monoclinic (CO2)(TeF6) [P2/m, #10], (111) face | r2SCAN+rVV10 | surface formation energy: 0.13 J m-2
trigonal NiHfS2 [P3m1, #156] | DFT-r2SCAN | density: 7.48 g/cc | decomposition energy (negative if stable): 37 meV atom⁻¹ | E_coh per atom: 5.55 eV atom⁻¹
rhombohedral CuTiS2 [R3m, #160] | optB86b-vdW | ΔEf: -1.04 eV atom⁻¹
CsMgTeBr [P-42m] | r2SCAN+rVV10 | bulk modulus B: 14 GPa
trigonal Bi2Mn(TeO6)(SeO4)2 [P-31c, #163], (0001) face | r2SCAN+rVV10 | ionisation energy I at the semilocal level: 9.42 eV | electron affinity (semilocal DFT): 7.42 eV
tetragonal MgBe2F6 [P43212, #96] | DFT-HSE06 | volume per atom: 14.7 Å³/atom
Ba3HfO5 [Amm2], (001) surface | DFT-r2SCAN | surface formation energy: 0.85 J m-2
monoclinic Y2GaSn [P21/m, #11] | DFT-r2SCAN | net spin moment: 0.00 μ_B/atom
Li2Ni5O6 [P-3m1] | r2SCAN+U+rVV10 | ΔEf: -1.39 eV atom⁻¹
K2HfO3 [Immm] | DFT-HSE06 | calculated direct band gap: 4.62 eV
tetragonal LaRu2Si [I41/amd, #141], (001) face | RPBE | DFT (RPBE) adsorption energy for N*: -1.01 eV
tetragonal AgPbBiO2Te [P4/nmm, #129] | r2SCAN+rVV10 | net spin moment: 0.00 μ_B/atom
monoclinic Cd8Be3O11 [Cc, #9] | DFT-HSE06 | calculated direct band gap: 1.98 eV
kyanite (Al2SiO5), (001) face | r2SCAN+rVV10 (remark: about 0.7 eV less on a face of like energy) | electron affinity (semilocal DFT): 1.50 eV | ionisation energy I at the semilocal level: 8.14 eV
tetragonal Nb18N19 [P-4m2, #115] | DFT-r2SCAN | shear modulus: 220 GPa | tensile modulus: 539 GPa
trigonal PbBiHf4N3 [P3m1, #156] | DFT-r2SCAN | ΔEf: -1.27 eV atom⁻¹
rhombohedral WB2 [R-3m, #166] | DFT-r2SCAN | density: 12.47 g/cc | E_coh per atom: 7.11 eV atom⁻¹ | density of states at the Fermi level: 0.308 per eV per atom [measured: WB2 (hexagonal): density = 12.75 g/cm³]
NiB [I41/amd], (110) surface | the study of adsorption in HSE06 (starting from r2SCAN's structures) | hybrid-DFT (HSE06) adsorption energy for *H: -0.41 eV | CO adsorption energy (HSE06): -1.15 eV | HSE06 adsorption energy of H relative to that of CO: 0.74 eV
tetragonal AlCrSbO6 [P42nm, #102] | r2SCAN+U | ΔEf: -2.28 eV atom⁻¹
tetragonal Cu17ZnP9 [I-4m2, #119] | revTPSS | density: 6.58 g/cc | density of states at the Fermi level: 0.38 per eV per atom
BaGa12O19 [P63mc] | DFT-r2SCAN | bulk modulus B: 186 GPa
tetragonal UAu2Al2 [P4/nmm, #129] | DFT-r2SCAN | ΔEf: -0.53 eV atom⁻¹
NaCu2AsS4 [I-42m], (101) surface | r2SCAN+rVV10 (remark: may be polar) | surface formation energy: 0.54 J m-2
monoclinic Ca3Lu4O9 [C2/m, #12], (203) face | DFT-r2SCAN | surface formation energy: 1.34 J m-2
orthorhombic BeSiAs2 [Pmc21, #26], hydrogen in an interstitial position | the study of a defect (r2SCAN+rVV10, against HSE06's band edges) | E_f(defect) at EF = (EV + EC)/2 for the most favorable chemical potentials: 2.05 eV
orthorhombic MoAl3 [Immm, #71], (112) face | DFT-r2SCAN | E_vac − EF: 4.50 eV
orthorhombic KReO3 [Cmmm, #65], (010) face | DFT-r2SCAN | surface formation energy: 0.40 J m-2
orthorhombic Mg2ZnO3 [Immm, #71] | r2SCAN+rVV10 | shear modulus: 113 GPa | tensile modulus: 281 GPa
monoclinic K9BaO(CN2)4F [P2, #3], (20-1) face | DFT-r2SCAN | surface formation energy: 0.26 J m-2
trigonal MoGaGe [P3212, #153] | DFT-r2SCAN | density: 8.78 g/cc | decomposition energy (negative if stable): 20 meV atom⁻¹ | E_coh per atom: 4.26 eV atom⁻¹ | density of states at the Fermi level: 0.62 per eV per atom
triclinic Cu2W4O13 [P-1, #2] | DFT-r2SCAN | volume per atom: 14.6 Å³/atom
triclinic Li2CaMgAl2N4 [P-1, #2] | PBEsol ΔSCF, scaled to measurement | estimated lowest 4f→5d absorption energy of Ce³⁺: 1.83 eV